First-principles data

formula  space group  system  measured  method  remark  result
pentalithium aluminate  Ccc2  -  Li5AlO4 (Pmmn): volume 9.36 Å³/atom (diffraction)  r²SCAN  -  average volume per atom 9 Å3/atom
famatinite Cu3SbS4  I-42m  (110) surface  -  r²SCAN  -  surface energy γ 0.3 J/m^2
ordered Hf0.5Zr0.5O  P31m  -  -  r²SCAN  -  net magnetization 0.0 μ_B/atom
cation-first InP-on-GaIn3As4 heterojunction at a strain of −1.2%  -  -  -  VASP (PBE)  positive if it keeps its carrier in the second material  VB offset 0.372 eV; offset between the conduction band minima 0.480 eV
BaCu2SnSe4  Ama2  -  -  r²SCAN  -  net magnetization 0.0 μ_B/atom
H|Ge4|H at +0.8% strain with 21×10¹² holes per cm²  -  -  -  Quantum ESPRESSO (PBE, charged gate)  -  Stark shift ΔE_g -34 meV; gate voltage V_g -1.50 V
strontium subnitride  R-3m  non-spin-polarized  -  r²SCAN  -  formation enthalpy -0.7 eV per atom
sodium pentafluorotellurate(IV)  Cm  -  -  G0W0 from r2SCAN  -  lowest direct QP gap from one-shot GW starting from r2SCAN 9.56 eV; ΔE_g (direct minus fundamental, G0W0 from r²SCAN) 0.47 eV